CuIr in Cmmm, with the lattice vectors of CoCu; PBE; density of states within about 0.2 eV of the Fermi level: 0.860 states/eV per atom; mean Fermi velocity: 4.540 10⁵ m/s
MoNbN2 in P-3m1; PBE; density of states within about 0.2 eV of the Fermi level: 0.405 states/eV per atom
PtCo in Pm-3m; SCAN; density of states within about 0.2 eV of the Fermi level: 0.684 states/eV per atom; mean Fermi velocity: 4.844 10⁵ m/s; spin polarisation near the Fermi level: -72.42 %; largest spin moment on one atom: 2.147 μB [expt.: PtCo (P4/mmm): ordered moment = 1.7 μB (for Co, on a powder)]
cadmium tin phosphide in R3m; PBE; density of states within about 0.2 eV of the Fermi level: 0.124 states/eV per atom
Bi4Au2YLa in P4mm; PBEsol; density of states within about 0.2 eV of the Fermi level: 0.408 states/eV per atom
ScBN2 in P-6m2; LDA; density of states within about 0.2 eV of the Fermi level: 0.460 states/eV per atom; mean Fermi velocity: 1.690 10⁵ m/s
InPd2Sc in Fm-3m, with the lattice vectors of ScAg2In; PBEsol; density of states within about 0.2 eV of the Fermi level: 0.556 states/eV per atom; mean Fermi velocity: 6.253 10⁵ m/s
Rh2LaAs2 in P4/nmm, +0.75% equibiaxial strain in (001); PW91; density of states within about 0.2 eV of the Fermi level: 0.722 states/eV per atom
cubic FeBaO3 in Pm-3m, -1% equibiaxial strain in (001); PBE; density of states within about 0.2 eV of the Fermi level: 0.228 states/eV per atom; spin polarisation near the Fermi level: -24.23 %; largest spin moment on one atom: 2.830 μB; energy relative to the unstrained cell: 2.103 meV/atom; mean in-plane stress, positive in tension: -2.705 GPa
1T-titanium diselenide, under biaxial strain of +3% in the (0001) plane, other dimensions fixed; r2SCAN; density of states within about 0.2 eV of the Fermi level: 0.194 states/eV per atom; mean Fermi velocity: 3.189 10⁵ m/s
SnGaLu in Imma, at 1.5 GPa; PBE+D3(BJ); density of states within about 0.2 eV of the Fermi level: 0.475 states/eV per atom
TiGe in P63/mmc; PW91; density of states within about 0.2 eV of the Fermi level: 0.293 states/eV per atom; mean Fermi velocity: 3.261 10⁵ m/s
beta-ZnNi in Pm-3m; LDA; density of states within about 0.2 eV of the Fermi level: 0.556 states/eV per atom; mean Fermi velocity: 4.975 10⁵ m/s
AgAuMg2 in Fm-3m, -3% equibiaxial strain in (111); r²SCAN+rVV10; density of states within about 0.2 eV of the Fermi level: 0.243 states/eV per atom; mean Fermi velocity: 13.42 10⁵ m/s
TlGeN2 in P63/mmc; LAK; density of states within about 0.2 eV of the Fermi level: 0.305 states/eV per atom
fcc indium; PBE; density of states within about 0.2 eV of the Fermi level: 0.450 states/eV per atom; mean Fermi velocity: 14.72 10⁵ m/s; elastic constant C11: 33.41 GPa; elastic constant C12: 33.24 GPa; elastic constant C44: 7.65 GPa